Crystal & Space group & Case & Method & Remark & Result & observed \\
\hline
Na6SiTe & Pmmm & - & DFT-PBEsol & - & density of states within about 0.2 eV of the Fermi level 0.266 states/eV per atom & - \\
ZrCdAu₆Se₆ & R3, rhombohedral & - & DFT-PBEsol & - & formation energy -0.2 eV per atom & - \\
ordered K₀.₅Rb₀.₅YCdAs₂ & Cm, monoclinic & - & HSE06@PBE & - & theoretical smallest direct gap 1.384 eV & - \\
zincblende cadmium telluride & - & - & SevenNet-l3i5 (machine-learned potential) & - & volume 36 Å³ per atom & volume 34.01 Å³/atom (diffraction) \\
2H-germanium & - & uniaxial [11-20] strain of -1% & DFT (LDA) & without LO-TO splitting & highest zone-center phonon 298 cm⁻¹ & unstrained Ge (4-layer polytype, P63/mmc): highest zone-centre phonon 299 cm⁻¹ (powder, Raman) \\
TiSnTaS6 & - & sheet, +2.4% biaxial strain in its plane & DFT-r2SCAN & doubtful & work function 5.9 eV & - \\
Pb2ZrTiO6 & I4mm & +1% uniaxial strain along [100] & DFT-PBE & - & volume 14 Å³ per atom & - \\
copper cobalt tin selenide & I-42m, tetragonal & biaxially strained by +1.2% in the (110) plane & DFT-PBEsol & - & lattice constant a 5.632 Å; lattice constant c 11.17 Å; density 5.821 g/cm³; mean distance to the nearest neighbour 2.383 Å; shortest distance from Sn to its first shell of neighbours 2.630 Å; longest distance from Sn to its first shell of neighbours 2.645 Å & unstrained Cu2CoSnSe4 (I-42m): a = 5.668, c = 11.315 Å (X-ray powder diffraction); unstrained Cu2CoSnSe4 (tetragonal, I-42m): density 5.6699 g/cm³ (calculated from X-ray cell) \\
Sn₂PbBaO₆ & P4/mmm, tetragonal & P = 10 GPa & PET-OMat-S (machine-learned potential) & - & volume 14 Å³ per atom & - \\
InAg & Imma, orthorhombic & - & DFT (LDA) & - & density of states within about 0.2 eV of the Fermi level 0.325 states/eV per atom; mean Fermi velocity 10.56 10⁵ m/s & - \\
tungstenite (tungsten disulfide) & P6₃/mmc, hexagonal & - & rVV10 & - & lowest optical phonon at the zone centre (negative if imaginary) 24.51 cm⁻¹ & - \\
LaYCo4Au4As4 & Pm & - & DFT-PBEsol & - & magnetic moment 0.1 μB per atom & - \\
ordered Ta₀.₅Nb₀.₅C & P-6m2, hexagonal & biaxially strained by -0.75% in the (0001) plane & DFT-PBE & - & density of states within about 0.2 eV of the Fermi level 0.838 states/eV per atom; energy relative to the unstrained cell 2.560 meV/atom; mean in-plane stress, positive in tension -4.732 GPa & - \\
rhodium silicide & P2₁/c, monoclinic & - & DFT-PBE & - & lattice constant a 4.607 Å; lattice constant b 4.596 Å; lattice constant c 5.612 Å; density 8.094 g/cm³; mean distance to the nearest neighbour 2.421 Å; β of the conventional cell 115.2 ° & a = 4.589, b = 4.573, c = 5.524 Å (powder, on the paper's own axes); RhSi (B20, P213): density 8.5 g/cm³ (X-ray density) \\
layered perovskite Ti₃La₂Na₂O₁₀ & - & P = 8 GPa & WC & - & electron effective mass 0.55 electron masses & - \\
zirconium nitride fluoride & F-43m, cubic & - & PET-MAD-S 1.6+D3(BJ) (machine-learned potential) & - & lowest optical phonon at the zone centre (negative if imaginary) 243.4 cm⁻¹ & - \\
willemite-II silicon nitride & - & P = 6 GPa & vdW-DF-cx & - & theoretical band gap 4.0 eV & Si3N4 (amorphous) at ambient pressure: band gap 5.0 eV (298 K) \\
Sb & Pm-3m & at 1 GPa & PBE+D3(BJ) & doubtful & density of states within about 0.2 eV of the Fermi level 0.464 states/eV per atom & - \\
L21 SnCuNi₂ & - & - & DFT-PBEsol & - & formation energy -0.2 eV per atom & - \\
PbCdSb₂ & P-4m2, tetragonal & P = 2 GPa & AM05 & - & mean Fermi velocity 4.801 10⁵ m/s & - \\
TaGaBa₂O₆ & P4/mmm, tetragonal & biaxially strained by +1.2% in the (100) plane & DFT-PBEsol & - & volume 13 Å³ per atom & - \\
SnCuO₂ & P4mm, tetragonal & - & r²SCAN+D3(BJ) & - & density 5.609 g/cm³; mean distance to the nearest neighbour 2.003 Å; lattice constant a 3.788 Å; lattice constant c 4.420 Å; mean distance from the Cu site to its 4 nearest neighbours 1.928 Å & - \\
NiFe & P4/mmm, tetragonal & using the FePd cell parameters & MACE-MPA-0 (machine-learned potential) & - & lowest optical phonon at the zone centre (negative if imaginary) 110.2 cm⁻¹ & - \\
zinc silicon nitride & R3m, rhombohedral & biaxially strained by -2% in the (0001) plane & DFT (LDA) & - & theoretical smallest direct gap 0.827 eV & - \\
rock-salt SiC & Fm-3m & - & GFN1-xTB (tight binding) & - & energy relative to the P63mc structure 821.0 meV/atom & - \\
α-sodium aluminate & R-3m, rhombohedral & - & revPBE & - & theoretical smallest direct gap 4.909 eV & - \\
ZnCu₃NiCo₃ & P-6m2, hexagonal & P = 6 GPa & DFT-PBEsol & - & density of states within about 0.2 eV of the Fermi level 0.801 states/eV per atom; spin polarisation near the Fermi level -51.99 %; largest spin moment on one atom 1.500 μB & - \\
Y2Mn2O7 & Fd-3m & +1.5% biaxial strain in the (001) plane, other dimensions held & SCAN & - & largest spin moment on one atom 2.814 μB & - \\
ordered FeS₀.₅Se₀.₅ & P4mm, tetragonal & - & DFT (LDA) & doubtful; without LO-TO splitting & highest zone-center phonon 438 cm⁻¹ & - \\
AlCr₄CuTe₈ & F-43m, cubic & - & MACE-MPA-0 (machine-learned potential) & - & lowest optical phonon at the zone centre (negative if imaginary) 62.36 cm⁻¹ & - \\
lead scandium niobate & Amm2, orthorhombic & - & RPBE & - & theoretical smallest direct gap 2.838 eV & Pb2ScNbO6 (alloy, Pm-3m): band gap 3.2 eV (optical absorption edge) \\
ordered Sc₀.₂₅Al₀.₇₅N & P3m1, trigonal & - & DFT-r2SCAN & - & volume 11 Å³ per atom & - \\